{"formula": "rhombohedral boron nitride", "case": "+1% isotropic strain within the (0001) plane", "xc": "HSE06 hybrid DFT", "calculated VBM–CBM gap [eV]": 5.30, "experiment": "unstrained BN (3-layer polytype, R3m): optical gap 5.95 eV (8 K, micro-photoluminescence)"}
{"formula": "monoclinic ordered Mg0.25Zn0.25Cd0.5Te", "sg": "Cm", "xc": "HSE06 hybrid DFT", "calculated VBM–CBM gap [eV]": 1.95}
{"formula": "orthorhombic Au2BiCs4Sb", "sg": "Amm2", "xc": "r²SCAN+rVV10+SOC", "calculated VBM–CBM gap [eV]": 1.16}
{"formula": "tetragonal ordered In0.25Ga0.5Al0.25P", "sg": "P-4m2", "xc": "M06-HF", "calculated VBM–CBM gap [eV]": 5.95}
{"formula": "tetragonal Cl4Rb3Tl", "sg": "I4/mmm", "xc": "GGA-PBEsol", "calculated VBM–CBM gap [eV]": 3.68}
{"formula": "InFBrI", "sg": "R3m", "xc": "DFT-LDA", "calculated VBM–CBM gap [eV]": 0.60}
{"formula": "YCo2SiAs", "sg": "I4mm", "xc": "rev-vdW-DF2", "calculated VBM–CBM gap [eV]": 0.00}
{"formula": "cubic La3NSn", "sg": "Pm-3m", "xc": "HSE12s", "calculated VBM–CBM gap [eV]": 0.00}
{"formula": "monoclinic La7Se12Y", "sg": "C2", "xc": "HSE06 hybrid DFT", "calculated VBM–CBM gap [eV]": 2.59}
{"formula": "orthorhombic AlY2Zn", "sg": "Amm2", "xc": "HSE06 hybrid DFT", "calculated VBM–CBM gap [eV]": 0.00}
{"formula": "tetragonal ordered Mg0.6Zn0.4Te", "sg": "I-4m2", "case": "+0.75% [001] uniaxial strain", "xc": "HSE12s", "calculated VBM–CBM gap [eV]": 2.66}
{"formula": "orthorhombic AlGa2P3", "sg": "C222", "xc": "DD-RSH-CAM", "calculated VBM–CBM gap [eV]": 2.33}